Calculated properties

PBEsol predicts that a sheet of VSe2 (+0.8% biaxial strain in its plane) (remark: not the ground state) has a work function of 5.0 eV.
PBE gives an atomically thin sheet of HfZrSn4S12 a mean electron mass of 0.67 m_e.
PBE+U predicts that YV2SbO6 (R3, #146) has a largest spin moment on one atom of 2.630 μB.
vdW-DF2 gives CuO2 (Fd-3m, #227) a density of states within about 0.4 eV of the Fermi level of 1.140 states/eV per atom and a largest spin moment on one atom of 0.002 μB.
PBE+D3(BJ) predicts that Ag2TeO3 (Pma2, #28) has a hole mass (harmonic mean over directions) of 1.623 m_e and a highest zone-centre vibration of the computed cell of 610.7 cm⁻¹.
r²SCAN predicts that cubic LaCoO3 (Pm-3m, #221) (at 2.5 GPa) has a density of states within about 0.2 eV of the Fermi level of 0.816 states/eV per atom and a spin polarisation near the Fermi level of -80.87 %.
optB88-vdW gives WNbSi2 (Immm, #71) (on the lattice of TiNbSi2) a density of states within about 0.2 eV of the Fermi level of 0.592 states/eV per atom and a mean Fermi velocity of 6.784 10⁵ m/s.
PBEsol predicts that BaAl4 (I4/mmm, #139) (at 1 GPa) has a volume of 23 Å³/atom.
r²SCAN predicts that Na2CoSnO4 (C2/m, #12) has a shortest distance from Co to its first shell of neighbours of 2.118 Å and a longest distance from Co to its first shell of neighbours of 2.215 Å.
PBE0 predicts that GeSi3 (R3m) has a calculated band gap of 1.8 eV.
r²SCAN gives HfN (P63/mmc) (-3% biaxial strain in the (0001) plane) a lowest optical phonon at the zone centre (negative if imaginary) of 137.6 cm⁻¹.
r²SCAN predicts that Ba4Bi3 (I-43d, #220) (-1.5% biaxial strain in the (111) plane) has a lattice constant a of 10.62 Å, a density of 6.534 g/cm³, a mean distance to the nearest neighbour of 3.551 Å, a shortest distance from Ba to its first shell of neighbours of 3.550 Å, a longest distance from Ba to its first shell of neighbours of 4.074 Å and a strain normal to the (111) plane of 1.483 %. As measured, unstrained Ba4Bi3 (I-43d) has a = 10.55 Å (diffraction).
PBEsol gives HfZr5N6 (C2/m, #12) (+2% biaxial strain in the (100) plane, other dimensions held) a density of states within about 0.4 eV of the Fermi level of 0.319 states/eV per atom, an energy relative to the unstrained cell of 18.43 meV/atom and a mean in-plane stress, positive in tension of 11.83 GPa.
r²SCAN gives Hf3WO8 (Pmmm) (+3% biaxial strain in the (001) plane) a calculated band gap of 0.0 eV.
r²SCAN predicts that VFeN2 (P-4m2) (-1% uniaxial strain along [100]) has a net moment of 0.8 μB/atom.
PET-MAD-S 1.6 (machine-learned potential) gives Ga2Al3N2As3 (R3m) an energy of formation of -0.4 eV/atom.
PBEsol gives MgZn2SSe2 (P3m1, #156) (on the lattice of CdZn2SSe2) a calculated band gap of 1.5 eV.
EAM (force field) gives ZrTa (Cmmm, #65) a volume of 20 Å³/atom.
r²SCAN gives Ba2ZrTiO6 (P4/mmm, #123) (+2% biaxial strain in the (110) plane, other dimensions held) (remark: doubtful) a hole mass (harmonic mean over directions) of 1.406 m_e.
PBE+D3(BJ) gives CdSnS3 (R3m, #160) a volume of 22 Å³/atom.
Stillinger-Weber (force field) predicts that Cd6Se5Te (Cm, #8) has a volume of 29 Å³/atom.
HSE06@PBE predicts that In2GaAlO6 (P-6m2, #187) (+2.25% uniaxial strain along [0001], other dimensions held) has a calculated band gap of 3.3 eV.
PBE+D3(BJ) predicts that HfNCl (R-3m) (+2.4% biaxial strain in the (0001) plane) has an energy relative to the unstrained cell of 14.47 meV/atom and a mean in-plane stress, positive in tension of 5.445 GPa.
PBEsol gives SiGe (P-3m1, #164) (+2.4% biaxial strain in the (11-20) plane) a calculated band gap of 0.0 eV. When Si0.5Ge0.5 (alloy, amorphous) is measured, the optical gap is 1.43 eV (film, hydrogenated a-Si,Ge:H, about 50 at.% Ge, magnetron sputtered, Tauc plot).
MACE-MPA-0 (machine-learned potential) gives AlAs (Pa-3) a bulk modulus of 62 GPa. As measured, AlAs (F-43m) has a bulk modulus of 74 GPa (X-ray diffraction in a diamond anvil cell).
PBE gives Sc2InAlN4 (P2/m, #10) (+2.25% uniaxial strain along [001], other dimensions held) an energy relative to the unstrained cell of 6.700 meV/atom and a uniaxial stress, positive in tension of 8.617 GPa.
PET-MAD-S 1.6 (machine-learned potential) predicts that Ti4MoC5 (R-3m, #166) has a bulk modulus of 250 GPa.
LDA predicts that SnSi3C2Ge2 (Pm) (+2.4% shear strain between [001] and [010]) has an energy relative to the unstrained cell of 1.678 meV/atom and a shear stress of 1.480 GPa.
PBEsol gives Ti2PdZn (P4/mmm, #123) an energy of formation of -0.4 eV/atom.
PBE gives Y2HfGeO7 (Cm) (+1.6% uniaxial strain along [010], other dimensions held) a calculated band gap of 4.4 eV.
SevenNet-l3i5 (machine-learned potential) predicts that MoGe2 (Pnma, #62) has a volume of 16 Å³/atom. Experimentally, it has a volume of 15.65 Å³/atom (diffraction).
PET-MAD-S 1.6 (machine-learned potential) gives PtCoO2 (R-3m) (at 1.5 GPa) a volume of 10 Å³/atom.